{"formula": "Li2Mg6FeGaO8(CO3)2", "sg": "No. 7", "xc": "r²SCAN+U", "volume [Å³/atom]": 11}
{"formula": "PdTiO2", "sg": "No. 166", "xc": "r²SCAN+U", "volume [Å³/atom]": 12}
{"formula": "Ru2WO7", "sg": "No. 4", "xc": "r²SCAN+rVV10", "volume [Å³/atom]": 11}
{"formula": "Al6Ta2WO9", "sg": "No. 150", "xc": "r2SCAN meta-GGA", "volume [Å³/atom]": 10}
{"formula": "MgV4Pd2", "sg": "I4/mmm", "xc": "r²SCAN+rVV10", "volume [Å³/atom]": 14}
{"formula": "Bi2Sb3P3", "sg": "No. 2", "xc": "r²SCAN+rVV10", "volume [Å³/atom]": 29}
{"formula": "Ba2Nb5O9", "sg": "No. 123", "observed": "volume 13.29 Å³/atom (diffraction)", "xc": "r2SCAN meta-GGA", "volume [Å³/atom]": 13}
{"formula": "Ba6Si", "sg": "P21/m", "xc": "r2SCAN meta-GGA", "volume [Å³/atom]": 55}
{"formula": "CuAlSn2", "sg": "No. 65", "xc": "r2SCAN meta-GGA", "volume [Å³/atom]": 24}
{"formula": "ThCr2Si2-type BaPd2As2", "sg": "I4/mmm", "xc": "r2SCAN meta-GGA", "volume [Å³/atom]": 21}
{"formula": "VPtSi", "sg": "No. 62", "xc": "DFT-LDA", "volume [Å³/atom]": 14}
{"formula": "LiMnMoO4F", "sg": "No. 2", "xc": "r2SCAN meta-GGA", "volume [Å³/atom]": 13}